DFT (PBEsol) gives Ge2SiC (P3m1) a near-Fermi-level density of states (DOS, window half-width ≈ 0.2 eV) of 0.186 states/eV per atom and a mean Fermi speed of 4.644 10⁵ m/s.

PET-OMAD-S+D3(BJ) (machine-learned potential) predicts that the (11-20) surface plane of ordered In0.2Al0.8P (R3m) (3.9 Å film) has a surface energy of 1.02 J m-2.

r2SCAN meta-GGA gives the (010) surface plane of Nb2VSn (Ama2) (3.7 Å film) a surface energy of 2.09 J m-2.

DFT (PBEsol) predicts that the (11-20) surface plane of CdBe4S3Se2 (R3m) (3.6 Å film) has a surface energy of 0.35 J m-2.

DFT-LDA predicts that the (11-20) surface plane of 2H-CuInO2 (5.0 Å film) has a valence band maximum below the vacuum level of 5.00 eV.

DFT-LDA gives MnWCoNi (Fmmm) a near-Fermi-level density of states (DOS, window half-width ≈ 0.4 eV) of 1.128 states/eV per atom and a ΔH_mix relative to Mn2CoNi (Pmmm) and W2CoNi (Pmmm) of -36.15 meV atom⁻¹.

DFT (PBEsol) gives the (010) surface plane of BaZrFe4P4 (C2/m) (7.7 Å film) (remark: doubtful) a calculated Eg of 0.00 eV.

DFT (PBE) predicts that a neutral Sn vacancy in a sheet of CdSnCl6 (32-atom cell, from the pure elements) has an E_f of 8.51 eV.

In experiments on LiCo2O4 (P2/m), a = 4.866, b = 2.81, c = 5.058 Å (X-ray powder diffraction, on the paper's own axes). DFT (PBE) gives LiCo2O4 (P2/m) an a-axis lattice constant of 4.864 Å, a b-axis lattice constant of 2.830 Å and a c-axis length of 5.138 Å.

DFT (PBE) predicts that the (11-20) surface plane of CdPbSSe (R3m) (8.2 Å film) (remark: doubtful: it includes the strain energy of another functional's geometry) has a surface energy of 0.20 J m-2.

DFT (PBE) gives Ga4As3P (P-43m) an a-axis lattice constant of 5.686 Å, a D_calc of 4.830 g cm⁻³, a mean nearest-neighbour (NN) spacing of 2.439 Å and an average distance from As to its 4 nearest neighbors of 2.478 Å.

MACE-MPA-0 (machine-learned potential) predicts that the (100) surface plane of HfO2 (P42/nmc) (7.2 Å film) has a surface energy of 0.97 J m-2.

MACE-MPA-0 (machine-learned potential) predicts that In3GaSb2P2 (Amm2) has a G_VRH of 21.21 GPa, a modulus of elasticity (Hill average) of 55.78 GPa, a highest phonon frequency at q = 0 for the cell used in the calculation of 292.4 cm^-1, a ΔH_mix relative to In3GaSb4 (Amm2) and In3GaP4 (Amm2) of 40.53 meV atom⁻¹, a νH of 0.315 and a Vickers hardness HV from an empirical formula of 3.203 GPa.

DFT (PBEsol) predicts that the Sb_{As} defect (next to 1 Al and 3 Ga) in CuPt-ordered Ga0.5Al0.5As (1 in 14) has an energy of substitution of 0.57 eV.

DFT-LDA gives Mg10AlIn3 (Cm) a near-Fermi-level density of states (DOS, window half-width ≈ 0.4 eV) of 0.350 states/eV per atom.

PBE+D3(BJ) predicts that the I_{S} defect (site 4 of 5) in TaSn2S5Se (P3m1) (1 in 20) has a near-Fermi-level density of states (DOS, window half-width ≈ 0.4 eV) of 0.211 states/eV per atom.

PET-OMat-S (machine-learned potential) gives the (11-20) surface of CaGa2As2 (R-3m) (6.1 Å film) a surface energy of 0.71 J m-2.

DFT (PBEsol) gives a free-standing 2D crystal of ordered GeS0.5Se0.5 (Pmc21) (2 layers) (remark: doubtful) an EA of 3.53 eV.

DFT (PBEsol) predicts that the (110) surface plane of rock salt CaS (10.0 Å film) has a valence band maximum below the vacuum level of 4.32 eV.

DFT (PBEsol) predicts that the (10-10) surface plane of ordered CuGa0.5Al0.5O2 (P-3m1) (5.0 Å film) has a surface energy of 0.85 J m-2.

In experiments on AlN (P63mc), the ionisation energy is 9.5 eV (air-exposed epitaxial film, unchanged after sputter and anneal, synchrotron ARUPS). PBE+D3 predicts that the (110) surface of AlN (F-43m) (6.2 Å film) has a valence band maximum below the vacuum level of 5.80 eV.

HSE06@PBE gives the (110) surface of BeZnSe2 (I-42d) (5.8 Å film) a calculated minimum vertical band gap of 3.179 eV.

r2SCAN meta-GGA predicts that IrNiGeSi (Pmm2) has an enthalpy of formation of -0.33 eV atom⁻¹.

rSCAN predicts that a free-standing 2D crystal of rhombohedral BN (3 layers) (remark: doubtful) has a valence band maximum below the vacuum level of 5.91 eV.

DFT-LDA gives FeCoNi2 (Pmmm) (remark: doubtful: it includes the strain energy of another functional's geometry) an enthalpy of formation of -0.02 eV atom⁻¹.

PBE+D3(BJ) gives TiVSnS6 (Cm) a volume per atom of 19.0 Å³/atom.

PW91 gives the (010) surface plane of ordered Sn0.5Ge0.5O2 (P21/c) (4.6 Å film) an EA of 6.17 eV.

r2SCAN meta-GGA predicts that the neutral H_{i} defect in A15 Mo3Si (Pm-3n) (32-atom cell) has a near-Fermi-level density of states (DOS, window half-width ≈ 0.4 eV) of 0.454 states/eV per atom.

DFT-LDA gives Mg2SiSe6S (R3) (remark: doubtful: it includes the strain energy of another functional's geometry) an enthalpy of formation of -0.53 eV atom⁻¹.

vdW-DF predicts that the (010) surface plane of Pd7Ga3 (C2/m) (8.2 Å film) (remark: doubtful: it includes the strain energy of another functional's geometry) has a surface energy of 1.21 J m-2.

r2SCAN+D3(BJ) gives the neutral Te_{i} defect in WSeTe (P63mc) (24-atom cell, from the pure elements) (remark: doubtful: the cell, or its vacuum, may be too small for this result) an E_f of 4.37 eV.

r2SCAN meta-GGA gives the (100) surface plane of CsAgF3 (I4/mcm) (12.6 Å film) a mean nearest-neighbour (NN) spacing of 2.266 Å, a vertical distance between the film's topmost and bottommost nuclei of 12.15 Å and a shortest interatomic contact of 2.004 Å.